According to hybrid DFT (HSE06), monoclinic Na2Li2ZrS2O2 (C2/m, No. 12) has a lattice parameter a of 11.93 Å, a cell parameter along the b axis of 3.394 Å, a unit cell dimension c of 8.296 Å, a density of 3.035 g/cc, a mean NN distance of 2.188 Å and an angle between the a and c axes of the conventional cell of 126.3 °. According to DFT (r2SCAN), monoclinic Mg2Cd3ZnO6 (P2/m, No. 10) (-1.5% uniaxial strain along [010]) has a lattice parameter a of 5.621 Å, a cell parameter along the b axis of 3.139 Å, a unit cell dimension c of 8.044 Å, a density of 6.402 g/cc, a mean NN distance of 2.100 Å and a minimum first-shell distance around O of 1.915 Å. At the rev-vdW-DF2 level, 1T-vanadium ditelluride (P-3m1, No. 164) (-1.5% biaxial strain in the (0001) plane) shows a lattice parameter a of 3.563 Å, a unit cell dimension c of 6.755 Å, a density of 6.847 g/cc, a mean NN distance of 2.688 Å, a minimum first-shell distance around Te of 2.688 Å and a largest Te–ligand distance in the first coordination shell of 2.688 Å. Measurements on unstrained VTe2 (CdI2 type, P-3m1) find a = 3.689, c = 6.405 Å. According to DFT (r2SCAN), orthorhombic YSn2 (Cmcm, No. 63) (+1.2% biaxial strain in the (001) plane) has a lattice parameter a of 4.458 Å, a cell parameter along the b axis of 16.80 Å, a unit cell dimension c of 4.290 Å, a density of 6.745 g/cc, a mean NN distance of 3.072 Å and a minimum first-shell distance around Y of 3.167 Å. When YSn2 (Cmcm) is measured, a = 4.398, b = 16.32, c = 4.304 Å (on the paper's own axes). At the DFT (r2SCAN) level, TaNb11 (Immm) (-0.5% biaxial strain in the (010) plane) shows a lattice parameter a of 4.638 Å, a cell parameter along the b axis of 9.447 Å, a unit cell dimension c of 9.821 Å, a density of 9.284 g/cc, a mean NN distance of 2.836 Å and a minimum first-shell distance around Nb of 2.828 Å. At the DFT (r2SCAN) level, tetragonal SrCaPt4Sb4 (P4mm, No. 99) (+1.5% biaxial strain in the (001) plane) shows a lattice parameter a of 4.751 Å, a unit cell dimension c of 10.34 Å, a density of 9.930 g/cc, a mean NN distance of 2.802 Å, a minimum first-shell distance around Sb of 2.598 Å and a largest Sb–ligand distance in the first coordination shell of 2.716 Å. According to DFT (r2SCAN), hexagonal Y3NiLiCuAl3 (P-62c, No. 190) (+0.8% biaxial strain in the (0001) plane) has a lattice parameter a of 7.085 Å, a unit cell dimension c of 8.104 Å, a density of 4.496 g/cc, a mean NN distance of 2.728 Å, a minimum first-shell distance around Cu of 2.806 Å and a largest Cu–ligand distance in the first coordination shell of 2.957 Å. According to DFT (r2SCAN), trigonal Si3C2Sn (P3m1, No. 156) (at 12 GPa) has a lattice parameter a of 3.371 Å, a unit cell dimension c of 17.18 Å, a density of 4.460 g/cc, a mean NN distance of 1.974 Å, a minimum first-shell distance around C of 1.831 Å and a largest C–ligand distance in the first coordination shell of 2.162 Å.